Pb2SnI6 [R-3m, #166] by r2SCAN+rVV10 -> mass per unit volume 5.713 g/cc, mean distance to the closest neighbouring atom 3.219 Å, a 4.531 Å, lattice parameter c 63.50 Å, mean bond length between the I site and its 3 nearest neighbours 3.219 Å
TiNH [F-43m, #216] by HSE -> mass per unit volume 4.191 g/cc, mean distance to the closest neighbouring atom 2.008 Å, a 4.636 Å, mean bond length between the Ti site and its 8 nearest neighbours 2.008 Å
TaNb3AsBi3 [Pmm2, #25] by r²SCAN -> mass per unit volume 11.13 g/cc, mean distance to the closest neighbouring atom 2.781 Å, a 3.689 Å, b lattice parameter 3.724 Å, lattice parameter c 12.62 Å, mean bond length between the Bi site and its 6 nearest neighbours 2.856 Å
Sc2Zr2CoNiZn2 [I4mm, #107] by r²SCAN -> mass per unit volume 6.331 g/cc, mean distance to the closest neighbouring atom 2.748 Å, a 4.559 Å, lattice parameter c 13.14 Å, avg. distance from Co to its 8 NNs 2.756 Å, avg. distance from Ni to its 8 NNs 2.753 Å
PdSnF6 [R-3m, #166] by GGA-PBEsol -> mass per unit volume 5.426 g/cc, mean distance to the closest neighbouring atom 2.011 Å, a 7.225 Å, lattice parameter c 6.888 Å, mean bond length between the Sn site and its 12 nearest neighbours 2.686 Å
KAuSe2O8 [P-1, #2] by r²SCAN (remark: doubtful: the cell's symmetry or starting geometry may have kept it from a lower structure) -> mass per unit volume 4.105 g/cc, a 4.357 Å
AuPd3 [Pmm2, #25] by GGA-PBEsol -> mass per unit volume 14.08 g/cc, mean distance to the closest neighbouring atom 2.744 Å, a 2.753 Å, b lattice parameter 4.616 Å, lattice parameter c 4.790 Å, mean bond length between the Pd site and its 12 nearest neighbours 2.781 Å
Na5PS [P4/mmm, #123] by r²SCAN -> mass per unit volume 1.949 g/cc, mean distance to the closest neighbouring atom 2.873 Å, a 4.676 Å, lattice parameter c 6.935 Å, average distance from the Na site to the atoms in its nearest-neighbour shell 3.110 Å
K2Sn2Se5O [P1, #1] by r²SCAN -> mass per unit volume 3.945 g/cc, mean distance to the closest neighbouring atom 2.469 Å, a 7.054 Å, b lattice parameter 7.426 Å, lattice parameter c 7.494 Å, mean bond length between the O site and its 2 nearest neighbours 1.955 Å
Zr5TaAu2 [P-4m2, #115] by r²SCAN -> mass per unit volume 10.57 g/cc, mean distance to the closest neighbouring atom 2.783 Å, a 5.450 Å, lattice parameter c 5.451 Å, mean bond length between the Ta site and its 2 nearest neighbours 2.725 Å
Hf3InN4 [Pm-3m] by r²SCAN -> mass per unit volume 12.21 g/cc, mean distance to the closest neighbouring atom 2.290 Å, a 4.579 Å, avg. distance from Hf to its 6 NNs 2.290 Å, avg. distance from In to its 6 NNs 2.290 Å
NbMoN [Pmn21] by r²SCAN -> mass per unit volume 8.798 g/cc, mean distance to the closest neighbouring atom 2.091 Å, a 2.981 Å, b lattice parameter 5.269 Å, lattice parameter c 4.876 Å, mean bond length between the Nb site and its 3 nearest neighbours 2.157 Å
Co5In3 [Im-3m, #229] by r²SCAN -> mass per unit volume 9.376 g/cc, mean distance to the closest neighbouring atom 2.639 Å, a 6.095 Å, avg. distance from In to its 8 NNs 2.639 Å
CuCNSe [R3m, #160] by r²SCAN -> mass per unit volume 3.579 g/cc, mean distance to the closest neighbouring atom 1.511 Å, a 4.014 Å, lattice parameter c 16.81 Å, average distance from the Se site to the atoms in its nearest-neighbour shell 1.823 Å
Hf4CoSi [I422, #97] by r²SCAN -> mass per unit volume 12.26 g/cc, mean distance to the closest neighbouring atom 2.704 Å, a 6.432 Å, lattice parameter c 5.246 Å, mean bond length between the Hf site and its 15 nearest neighbours 3.140 Å
RaAu2F6 [Immm, #71] by GGA-PBEsol -> mass per unit volume 7.533 g/cc, mean distance to the closest neighbouring atom 2.122 Å, a 4.444 Å, b lattice parameter 5.388 Å, lattice parameter c 13.51 Å, average distance from the F site to the atoms in its nearest-neighbour shell 2.114 Å
rock-salt sodium bromide [Fm-3m, #225], -1% uniaxial strain along [110] by r²SCAN -> mass per unit volume 3.293 g/cc, mean distance to the closest neighbouring atom 2.955 Å, d_min(Na–first shell) 2.955 Å, first-shell Na bond distance (max.) 2.970 Å, mean lateral strain ε_lat 0.212 %; vs observed: unstrained NaBr (cubic, Fm-3m): density = 3.205 g/cm³ (290.65 K)
clinobisvanite (VBiO4) by HSE -> mass per unit volume 7.083 g/cc, mean distance to the closest neighbouring atom 1.830 Å, a 5.110 Å, lattice parameter c 11.63 Å, mean bond length between the V site and its 6 nearest neighbours 2.143 Å; vs observed: density = 6.95 g/cm³ (clinobisvanite), a = 7.258, b = 11.706, c = 5.084 Å (monoclinic scheelite, C2/c setting, on the paper's own axes)
VTaP2 [Imm2, #44] by r²SCAN -> mass per unit volume 8.398 g/cc, mean distance to the closest neighbouring atom 2.435 Å, a 3.217 Å, b lattice parameter 3.279 Å, lattice parameter c 11.02 Å, mean bond length between the Ta site and its 6 nearest neighbours 2.507 Å
Ba3Tl2O5Se [P4/mmm, #123] by r²SCAN -> mass per unit volume 7.323 g/cc, mean distance to the closest neighbouring atom 2.489 Å, a 4.361 Å, lattice parameter c 11.68 Å, mean bond length between the Tl site and its 5 nearest neighbours 2.188 Å
KTaO3 [Pm-3m] by r²SCAN -> mass per unit volume 7.006 g/cc, mean distance to the closest neighbouring atom 2.160 Å, a 3.990 Å, mean bond length between the K site and its 6 nearest neighbours 2.821 Å; vs observed: density = 7.012 g/cm³ (cubic perovskite), a = 3.99 Å (perovskite, cubic perovskite cell)
ordered In0.25Al0.75P0.75As0.25 [Pmm2, #25] by r²SCAN -> mass per unit volume 3.389 g/cc, mean distance to the closest neighbouring atom 2.410 Å, a 3.976 Å, b lattice parameter 3.976 Å, lattice parameter c 11.27 Å, mean bond length between the In site and its 4 nearest neighbours 2.530 Å
BaFe2O6 [P-31m, #162] by r²SCAN (remark: not the ground state) -> mass per unit volume 4.768 g/cc, mean distance to the closest neighbouring atom 1.929 Å, a 4.895 Å, lattice parameter c 5.790 Å, avg. distance from Fe to its 6 NNs 1.839 Å
Na4Ni3Pd3 [Cm, #8] by GGA-PBEsol -> mass per unit volume 5.268 g/cc, mean distance to the closest neighbouring atom 2.594 Å, a 6.458 Å, b lattice parameter 9.083 Å, lattice parameter c 6.458 Å, interaxial angle β in the conventional cell 102.2 °
YAu2Al [Fm-3m, #225] by r²SCAN -> mass per unit volume 10.82 g/cc, mean distance to the closest neighbouring atom 2.940 Å, a 6.790 Å, mean bond length between the Al site and its 8 nearest neighbours 2.940 Å
LaPdAs [I41md, #109] by r²SCAN -> mass per unit volume 7.787 g/cc, mean distance to the closest neighbouring atom 2.736 Å, a 4.224 Å, lattice parameter c 15.31 Å, mean bond length between the Pd site and its 3 nearest neighbours 2.496 Å
TiW4 [I4/m, #87] by r²SCAN -> mass per unit volume 16.43 g/cc, mean distance to the closest neighbouring atom 2.727 Å, a 7.084 Å, lattice parameter c 3.155 Å, mean bond length between the Ti site and its 8 nearest neighbours 2.762 Å
ordered Ba0.75Ca0.25PAs [Cm, #8] by GGA-PBEsol -> mass per unit volume 4.850 g/cc, mean distance to the closest neighbouring atom 2.612 Å, a 9.709 Å, b lattice parameter 7.565 Å, lattice parameter c 9.026 Å, interaxial angle β in the conventional cell 115.2 °
Ba2Zn3 [P-3m1, #164] by r²SCAN -> mass per unit volume 4.776 g/cc, mean distance to the closest neighbouring atom 2.902 Å, a 4.372 Å, lattice parameter c 9.890 Å, mean bond length between the Ba site and its 7 nearest neighbours 3.617 Å
ordered KNa0.5Li0.5S0.5Se0.5 [Pmm2, #25] by r²SCAN -> mass per unit volume 2.395 g/cc, mean distance to the closest neighbouring atom 2.902 Å, avg. distance from Li to its 4 NNs 2.736 Å, avg. distance from Na to its 4 NNs 2.736 Å
cubic hafnium(IV) nitride [I-43d, #220], -1.5% uniaxial strain along [110] by r²SCAN -> mass per unit volume 13.10 g/cc, mean distance to the closest neighbouring atom 2.182 Å, d_min(Hf–first shell) 2.182 Å, first-shell Hf bond distance (max.) 2.485 Å, mean lateral strain ε_lat 0.429 %; vs observed: unstrained Hf3N4 (cubic (c-Hf3N4), I-43d): density = 13.06 g/cm³
GeCdZn5Se7 [R3m, #160] by r²SCAN -> mass per unit volume 5.135 g/cc, mean distance to the closest neighbouring atom 2.500 Å, a 4.050 Å, lattice parameter c 72.72 Å, mean bond length between the Ge site and its 4 nearest neighbours 2.728 Å